First-principles data

crystal & symmetry & functional & result & lab value \\
\hline
CsTaCl$_{6}$ (caesium hexachlorotantalate) & R$\bar{3}$, no. 148 & r2SCAN+rVV10 & volume 28 Å3/atom & - \\
Mg2Cr4SeS7 & R3m & r2SCAN & net magnetic moment μ 0.9 μB/atom & - \\
Ca$_{2}$La$_{2}$O$_{3}$Te$_{2}$ & I4/mmm, no. 139 & r2SCAN & volume 23 Å3/atom & - \\
trirutile magnesium antimonate & - & PBE & E$_{f}$ -1.7 eV/atom & formation enthalpy -1743 kJ/mol (bystromite (tetragonal), powder, 298.15 K, high-temperature oxide melt solution calorimetry) \\